Compound, Space group, System, Theory, Calculated band gap [eV], experiment
(101) In2Au4Rb surface, #140, 6.0 Å slab, r²SCAN+SOC, 0.00, -
Li2SeO4, #14, -, PBE+D3, 4.37, -
GaBP2, Pmc21, -, PBE, 0.23, -
Li2ClBr, P4/mmm, "(110) surface, 16.0 Å film", HSE06@PBE, 6.49, -
KSbSe2, P2/c, -, r2SCAN, 1.40, -
(11-20) ZrNbN2 surface, #187, 7.6 Å slab, PBEsol, 0.00, -
Al2YSi2, #164, -, RPBE, 0.00, "band gap 0 eV (CaAl2Si2 type, a metal, no gap)"
stishovite (SiO2), -, "(100) facet, 6.3 Å slab", HSE06@PBE, 6.61, "bulk SiO2 (P42/mnm): optical gap 8.75 eV (single crystal, 290 K, optical absorption threshold)"